{"formula": "cubic Al₄AsP₃", "sg": "P4̄3m", "case": "+1.5% (111) biaxial strain, out-of-plane dimension fixed", "xc": "DFT-PBEsol", "lowest optical phonon frequency at Γ (imaginary shown as negative) [cm-1]": 118.5}
{"formula": "FeNiB2", "sg": "Amm2", "case": "-1% uniaxial strain along [010]", "xc": "MACE-MPA-0 (machine-learned potential)", "strain energy per atom [meV atom⁻¹]": 0.485, "uniaxial stress σ (positive in tension) [GPa]": -2.035}
{"formula": "SnCdSe2", "case": "sheet", "xc": "DFT-PBEsol", "electron effective mass [m_e]": 0.31}
{"formula": "wurtzite GaSb", "sg": "P6₃mc", "xc": "RPBE", "average volume per atom [Å³/atom]": 31.0}
{"formula": "monoclinic MgSiS₃", "sg": "Cm", "case": "at 1.5 GPa", "xc": "rVV10", "calculated energy gap [eV]": 1.41}
{"formula": "orthorhombic AlSc₃N₄", "sg": "Cmmm", "xc": "DFT-HSE06", "calculated energy gap [eV]": 1.35}
{"formula": "tetragonal RuZrN₂", "sg": "P4/mmm", "case": "in the ZrCrN₂ lattice", "xc": "DFT-HSE06", "net magnetization [μ_B/atom]": 0.07}
{"formula": "monoclinic AlIn₃N₄", "sg": "Pc", "case": "(001) in-plane biaxial strain of +1%", "xc": "DFT-r2SCAN", "strain energy per atom [meV atom⁻¹]": 2.286, "average in-plane stress (σ_xx + σ_yy)/2 (tensile > 0) [GPa]": 2.753}
{"formula": "trigonal Ga₃In₃P₄Sb₂", "sg": "P3m1", "xc": "PET-OMat-S (machine-learned potential)", "remark": "without LO-TO splitting", "top zone-centre optical mode [cm-1]": 338}
{"formula": "monoclinic B₂NP", "sg": "Cm", "xc": "PBE+D3(BJ)", "remark": "without LO-TO splitting", "top zone-centre optical mode [cm-1]": 1058}
{"formula": "tetragonal Al₄PSbAs₂", "sg": "I4̄", "xc": "GW (G0W0@PBE)", "calculated E_g^dir [eV]": 1.750}
{"formula": "monoclinic Ti₃HfO₈", "sg": "Cm", "case": "(100) in-plane biaxial strain of +1%", "xc": "DFT-r2SCAN", "calculated E_g^dir [eV]": 2.934}
{"formula": "rhombohedral ZnCl₂", "sg": "R3̄m", "case": "at 0.5 GPa", "xc": "GW (G0W0@PBEsol)", "calculated energy gap [eV]": 6.22}
{"formula": "NiWO4", "sg": "P2/c", "case": "-1.2% uniaxial strain along [001]", "xc": "DFT-HSE06", "largest atomic spin magnetic moment [Bohr magnetons]": 1.727, "experiment": "NiWO4 (P2/c): ordered moment 2.25 μB (for Ni, by neutron diffraction, on a single crystal)"}
{"formula": "tetragonal BiAlPd₄Y₄", "sg": "P4/m", "xc": "MACE-MPA-0 (machine-learned potential)", "formation energy from the elements [eV atom⁻¹]": -0.87}
{"formula": "hexagonal Pd₂SeTe", "sg": "P6̄m2", "case": "(0001) in-plane biaxial strain of +2%", "xc": "DFT (LDA)", "near-Fermi-level density of states (DOS, window half-width ≈ 0.2 eV) [states/eV per atom]": 0.590}
{"formula": "orthorhombic Nb₂VScO₈", "sg": "C222", "case": "in the ScAlNb₂O₈ lattice", "xc": "WC", "net magnetization [μ_B/atom]": 0.15}
{"formula": "B2 PtAl", "sg": "Pm-3m", "xc": "r²SCAN+rVV10", "B_0 [GPa]": 210}
{"formula": "hexagonal CuLiS", "sg": "P6₃/mmc", "case": "(0001) in-plane biaxial strain of +2%", "xc": "DFT-r2SCAN", "electron effective mass [m_e]": 0.20}
{"formula": "rhombohedral MgSiN₂", "sg": "R3m", "xc": "BLYP", "calculated E_g^dir [eV]": 1.324, "experiment": "MgSiN2 (Pna21): smallest direct gap 6.35 eV (film, optical transmittance)"}
{"formula": "W2MoGeSi5", "sg": "Cm", "case": "+1% biaxial strain in the (001) plane", "xc": "DFT-r2SCAN", "near-Fermi-level density of states (DOS, window half-width ≈ 0.2 eV) [states/eV per atom]": 0.078, "strain energy per atom [meV atom⁻¹]": 4.693, "average in-plane stress (σ_xx + σ_yy)/2 (tensile > 0) [GPa]": 5.401}
{"formula": "MoSSe", "case": "isolated sheet, uniaxial strain ε_xx = +1.2%, x ∥ shortest lattice vector", "xc": "Stillinger-Weber (force field)", "lowest optical phonon frequency at Γ (imaginary shown as negative) [cm-1]": 201.2}
{"formula": "hexagonal W₂VNbS₄Se₄", "sg": "P6̄m2", "xc": "MACE-MPA-0 (machine-learned potential)", "remark": "doubtful: it includes the strain energy of another functional's geometry", "formation energy from the elements [eV atom⁻¹]": -0.71}
{"formula": "tetragonal Al₂ScLaO₆", "sg": "I4̄2m", "xc": "DFT-PBE", "theoretical density [g/cm³]": 5.318, "nearest-neighbor distance averaged over all atoms [Å]": 1.989, "a-axis lattice constant [Å]": 5.275, "unit-cell edge length c [Å]": 7.491, "mean distance d_avg of the 4 nearest atoms from the Sc site [Å]": 2.190}
{"formula": "beta-NaS", "sg": "P6₃/mmc", "xc": "DFT-PBEsol", "average volume per atom [Å³/atom]": 21.6, "experiment": "NaS (R-3m): volume 26.23 Å³/atom (diffraction)"}
{"formula": "NaMg4LaP4", "sg": "P2/m", "xc": "DFT (LDA)", "electron effective mass [m_e]": 0.42}
{"formula": "cubic AlCNi₃", "sg": "Pm3̄m", "xc": "DFT-PBEsol", "theoretical density [g/cm³]": 6.883, "nearest-neighbor distance averaged over all atoms [Å]": 2.019, "a-axis lattice constant [Å]": 3.730, "mean distance d_avg of the 12 nearest atoms from the Al site [Å]": 2.637}
{"formula": "monoclinic NiFeBa₄O₈", "sg": "Pc", "case": "(001) in-plane biaxial strain of +0.75%", "xc": "DFT-PBE", "a-axis lattice constant [Å]": 6.168, "cell length b [Å]": 7.766, "unit-cell edge length c [Å]": 11.44, "theoretical density [g/cm³]": 5.452, "nearest-neighbor distance averaged over all atoms [Å]": 2.045, "minimum first-shell coordination distance d_min of Fe [Å]": 1.774}
{"formula": "cubic Sn₃N₄", "sg": "I4̄3d", "xc": "PET-OMAD-S (machine-learned potential)", "B_0 [GPa]": 95, "experiment": "Sn3N4 (Fd-3m): bulk modulus 158 GPa (powder, high-pressure X-ray diffraction in argon)"}
{"formula": "cubic Cr₃Te", "sg": "Fm3̄m", "xc": "DFT-PBEsol", "remark": "doubtful", "net magnetization [μ_B/atom]": 0.11}
{"formula": "MnGeO₃ ilmenite", "case": "at 10 GPa", "xc": "DFT-PBEsol", "electron effective mass [m_e]": 0.34}
{"formula": "monoclinic AlInSc₄N₆", "sg": "Cm", "xc": "TPSS", "remark": "doubtful: it includes the strain energy of another functional's geometry", "formation energy from the elements [eV atom⁻¹]": -1.45}